Compound  Symmetry  System  Functional  Remark  Result  measured
ordered NiZr0.5Ti0.5O3  R3, no. 146  -  rigid-ion Morse (force field)  -  shear modulus (Hill average) 73.88 GPa; Young's modulus (Hill average) 192.7 GPa; elastic constant C11 316.6 GPa; elastic constant C12 131.7 GPa; elastic constant C13 89.21 GPa; elastic constant C33 242.8 GPa  -
NiAgSi4  P4/mmm  -1% biaxial strain in the (001) plane  SevenNet-0 (machine-learned potential)  -  energy relative to the unstrained cell 0.719 meV/atom; mean in-plane stress, positive in tension -0.734 GPa  -
TiN  Fm-3m  on the lattice of ZrN  PW91  without LO-TO splitting  highest zone-center phonon 250 cm⁻¹  -
β-indium(II) selenide  -  -  PBE+D4  -  volume 29.7 Å³ per atom  -
ordered Ge0.5Si0.5O2  Cmmm, no. 65  (001) biaxial strain, ε∥ = +2.4%, ε⊥ = 0  rigid-ion Morse (force field)  -  energy relative to the unstrained cell 17.84 meV/atom; mean in-plane stress, positive in tension 12.33 GPa  -
Nb2WMoSe8  Imm2  -  r2SCAN meta-GGA  -  density of states within about 0.4 eV of the Fermi level 0.402 states/eV per atom  -
zinc-blende aluminum monophosphide  F-43m, no. 216  -  GW (G0W0 from PBE)  -  theoretical smallest direct gap 3.949 eV  smallest direct gap 3.6 eV (298 K, at zone centre)
AlWCN  P3m1, no. 156  -  DFT (PBEsol)  -  density of states within about 0.2 eV of the Fermi level 0.244 states/eV per atom; mean Fermi velocity 4.007 10⁵ m/s; Drude plasma energy (mean over directions) 3.058 eV; Drude plasma energy (in the basal plane) 3.055 eV; Drude plasma energy (along c) 3.064 eV; resistivity times mean free path, ρλ (mean over directions) 23.04 10⁻¹⁶ Ω m²  -
ScCdInO4  R3m, no. 160  biaxially strained by +2.4% in the (0001) plane  DFT-LDA  -  theoretical band gap 1.19 eV  -
CaHfAg2Sn4  P4/mmm, no. 123  -  DFT (PBE)  -  theoretical band gap 0.00 eV  -
HfTi2N3  P-3m1, no. 164  (11-20) biaxial strain, ε∥ = +1.6%, ε⊥ = 0  DFT (PBEsol)  -  mean distance to the nearest neighbour 2.160 Å; shortest distance from Hf to its first shell of neighbours 2.214 Å; longest distance from Hf to its first shell of neighbours 2.226 Å  -
BaZnF4 (barium zinc fluoride)  R-3m, no. 166  at 15 GPa  DFT-LDA  -  volume 11.7 Å³ per atom  BaZnF4 (Cmc21) at ambient pressure: volume 14.85 Å³/atom (295 K, diffraction)
CoNiO2  P2/m, no. 10  biaxially strained by -1% in the (010) plane  DFT (PBE)  -  magnetic moment 0.00 μB per atom  -
LaTaO4 (lanthanum orthotantalate)  Cmc2_1, no. 36  -  DFT (PBE)  -  lattice constant a 3.972 Å; lattice constant b 14.99 Å; lattice constant c 5.665 Å; density 7.557 g/cm³; mean distance to the nearest neighbour 2.040 Å; shortest distance from Ta to its first shell of neighbours 1.926 Å  a = 3.946, b = 14.706, c = 5.664 Å (diffraction, on the paper's own axes)
Ca2Cr2O5  Pbam  +2% biaxial strain in the (001) plane  HSE06 hybrid DFT  not the ground state  magnetic moment 0.67 μB per atom  -
calcite-type magnesium carbonate  -  -  revPBE  -  theoretical band gap 5.07 eV  -
WFePtNi  P4mm, no. 99  -  DFT (PBE)  -  volume 13.7 Å³ per atom  -
ordered Mo3Al0.5Ga0.5  Pm-3, no. 200  -  SCAN  doubtful: it includes the strain energy of another functional's geometry  formation energy -0.22 eV per atom  -
rock-salt CaS  Fm-3m  -  r2SCAN meta-GGA  -  melting point 2679 K  melting point 2500 °C
CaH4ZnO4  -  two-dimensional (2D) nanosheet, biaxial in-plane strain ε = -1%  HSE06@PBE  -  ionization energy 5.93 eV  -
ordered Mg0.5Zn0.5O  Pm, no. 6  biaxially strained by +1% in the (010) plane  vdW-DF-cx  -  hole mass (harmonic mean over directions) 0.893 m_e  -
BaPd2Sb2  P4/mmm, no. 123  -  r2SCAN meta-GGA  -  lowest optical phonon at the zone centre (negative if imaginary) 46.60 cm⁻¹  -
YTaO4 (yttrium orthotantalate)  P-4m2, no. 115  -  AM05  doubtful: it includes the strain energy of another functional's geometry  formation energy -3.11 eV per atom  YTaO4 (M' monoclinic, P2/c): formation enthalpy -2067 kJ/mol (powder, 298 K, oxide melt solution calorimetry with literature oxide enthalpies)
Pd2CuPb  P-6m2, no. 187  at 4 GPa  CHGNet 0.3.0 (machine-learned potential)  -  volume 17.0 Å³ per atom  -
AuTlTe2  I-4m2, no. 119  (001) biaxial strain, ε∥ = -2.25%, ε⊥ = 0  DFT (PBEsol)  without LO-TO splitting  highest zone-center phonon 146 cm⁻¹  -
AlGaN2  R3m  -  DFT (PBE)  -  density 4.622 g/cm³; mean distance to the nearest neighbour 1.918 Å; lattice constant a 3.164 Å; lattice constant c 15.50 Å; mean distance from the Al site to its 4 nearest neighbours 1.916 Å  -
2H-tungsten(IV) selenide  -  biaxially strained by +1% in the (0001) plane  GFN1-xTB (tight binding)  -  energy relative to the unstrained cell 2.342 meV/atom; mean in-plane stress, positive in tension 1.950 GPa  -
ordered Pt2Si0.5Ge0.5  P-6m2, no. 187  -  DFT (PBE)  -  density of states within about 0.2 eV of the Fermi level 0.463 states/eV per atom  -
BaO (baria)  P4/nmm, no. 129  -  DFT (PBE)  without LO-TO splitting  highest zone-center phonon 289 cm⁻¹  BaO (Fm-3m): highest zone-centre phonon 146 cm⁻¹ (infrared TO mode)
ordered Sn0.5Ge0.25Si0.25O2  P2/m, no. 10  (001) biaxial strain, ε∥ = -3%, ε⊥ = 0  r2SCAN+D3(BJ)  -  energy relative to the unstrained cell 34.66 meV/atom; mean in-plane stress, positive in tension -18.66 GPa  -
BP (boron monophosphide)  F-43m, no. 216  with the lattice vectors of BAs  rev-vdW-DF2  -  bulk modulus 74 GPa  unstrained BP (zinc blende, F-43m): bulk modulus 173 GPa (elastic measurements)
ordered In0.25Ga0.25Al0.5N  I-4, no. 82  +2.4% axial strain in the [100] direction  PET-MAD-S 1.6 (machine-learned potential)  -  volume 11.9 Å³ per atom  -